Rb2KInI4 (P2/m)
functional: DFT-HSE06
energy of formation: -1.4 eV per atom

rhombohedral CsH2Rb (R3m, #160)
functional: optB88-vdW
lowest optical phonon at the zone centre (negative if imaginary): 43.83 cm⁻¹

S (Cmcm), at 6 GPa
functional: SCAN+rVV10
volume: 20 Å³ per atom
expt.: S (Fddd) at ambient pressure: volume = 25.32 Å³/atom (diffraction)

cubic antiperovskite AsMg3N, at 5 GPa
functional: DFT-HSE06
calculated smallest direct gap: 2.309 eV

Rh7Ga (Fm-3m)
functional: DFT-HSE06
remark: doubtful
density of states within about 0.2 eV of the Fermi level: 0.563 states/eV per atom

Ag2B (P63/mmc)
functional: DFT-PBEsol
elastic constant C33: 191.8 GPa
elastic constant C44: 58.70 GPa
Poisson's ratio (Hill average): 0.364
longitudinal speed of sound in a polycrystal: 4.431 km/s
transverse speed of sound in a polycrystal: 2.050 km/s
elastic Debye temperature: 287.4 K

rhombohedral HfLaN2 (R-3m, #166)
functional: DFT-r2SCAN
density of states within about 0.2 eV of the Fermi level: 0.263 states/eV per atom
mean Fermi velocity: 7.166 10⁵ m/s
Drude plasma energy (mean over directions): 5.274 eV
Drude plasma energy (in the basal plane): 5.622 eV
Drude plasma energy (along c): 4.500 eV
resistivity times mean free path, ρλ (mean over directions): 13.77 10⁻¹⁶ Ω m²

tetragonal C2SiTi (P-4m2, #115)
functional: DFT-HSE06
calculated smallest direct gap: 1.636 eV

orthorhombic CN6Si2Y2 (Immm, #71)
functional: SG4
remark: doubtful
mean electronic relative permittivity: 5.553
long-wavelength refractive index (mean over directions): 2.356

BaCaOSe (P63mc)
functional: BEEF-vdW
remark: without LO-TO splitting
top optical phonon: 522 cm⁻¹

monoclinic BrH4INa6 (C2/m, #12)
functional: PET-OMat-S (machine-learned potential)
energy of formation: -0.6 eV per atom

tetragonal AuCu3Zn4 (P4/mmm, #123)
functional: TM
density of states within about 0.2 eV of the Fermi level: 0.255 states/eV per atom

tetragonal Al2GaSb3 (I-4m2, #119), at 1.5 GPa
functional: TASK
calculated band gap: 1.6 eV

monoclinic AlAs2Ga2InSb2 (Cm, #8)
functional: DFT-PBEsol
remark: without LO-TO splitting
top optical phonon: 333 cm⁻¹

rhombohedral MgSe2Zn (R-3m, #166)
functional: SG4
mean electron mass: 0.22 electron masses

monoclinic AgAuBa2O4 (C2/m, #12), +1.12% shear strain between [100] and [001]
functional: DFT-r2SCAN
remark: without LO-TO splitting
top optical phonon: 550 cm⁻¹

orthorhombic MoSi2Ti3 (Fmm2, #42), +1% uniaxial strain along [010]
functional: DFT-r2SCAN
density of states within about 0.2 eV of the Fermi level: 0.737 states/eV per atom
energy relative to the unstrained cell: 1.435 meV/atom
uniaxial stress, positive in tension: 2.883 GPa

monoclinic CoNiZn2 (C2/m, #12)
functional: DFT-PBEsol
net moment: 0.3 μB per atom

tetragonal CeCuOS (P4/nmm, #129)
functional: DFT-PBEsol
remark: without LO-TO splitting
top optical phonon: 472 cm⁻¹

trigonal N4TiV2Zr (P3m1, #156), on the lattice of TiNbV2N4
functional: DFT-r2SCAN
resistivity from phonons at 300 K (in the basal plane): 79.19 μΩ cm
resistivity from phonons at 300 K (along c): 43.19 μΩ cm
electron-phonon coupling constant λ: 1.033
electrons' mean free path at 300 K: 2.280 nm

B7As2Sb5 (R3m)
functional: DFT-r2SCAN
energy of formation: 0.2 eV per atom

Al6As5Sb (C222), at 2 GPa
functional: DFT-r2SCAN
volume: 23 Å³ per atom

tetragonal Ag2CdPt (P4mm, #99)
functional: DFT-PBEsol
elastic Debye temperature: 238.6 K

trigonal Cl6MgRbSb (P312, #149)
functional: r2SCAN+rVV10
remark: doubtful
mean electron mass: 1.37 electron masses